DFT results

We ran r²SCAN on ε-Au3In (biaxially strained by +1.5% in the (001) plane) (remark: without LO-TO splitting) and found that its highest-frequency Γ mode without LO–TO splitting is 145 1/cm.
We ran PBEsol on Nb2Ni4Al3Ge3 [I4/mmm] (at 20 GPa) (remark: without LO-TO splitting) and found that its highest-frequency Γ mode without LO–TO splitting is 388 1/cm.
When NaCl-type SrO (biaxially strained by -1.2% in the (110) plane) is calculated with PBEsol (remark: without LO-TO splitting), the highest-frequency Γ mode without LO–TO splitting is 234 1/cm. In the lab, unstrained SrO (Fm-3m) shows a highest zone-centre phonon of 224.2 cm⁻¹ (TO mode).
When Li2ZnGeTe4 [I-4, tetragonal] is calculated with r²SCAN (remark: without LO-TO splitting), the highest-frequency Γ mode without LO–TO splitting is 332 1/cm.
When LaPt3Al2 [P6/mmm, hexagonal] (+6.75% [0001]/[11-20] shear strain) is calculated with PBEsol (remark: without LO-TO splitting), the highest-frequency Γ mode without LO–TO splitting is 393 1/cm.
When LaCO3F [P-62m, hexagonal] is calculated with PBEsol (remark: without LO-TO splitting), the highest-frequency Γ mode without LO–TO splitting is 1449 1/cm.
We ran PBEsol on Sr2AlNbO6 [I4/m, tetragonal] (uniaxial strain ε = +1.2% along [110]) (remark: without LO-TO splitting) and found that its highest-frequency Γ mode without LO–TO splitting is 832 1/cm.
When Ag4SrSb2 [R-3m, rhombohedral] (same cell size and shape as Ag4SrAs2) is calculated with PET-OMat-S (machine-learned potential) (remark: without LO-TO splitting), the highest-frequency Γ mode without LO–TO splitting is 173 1/cm.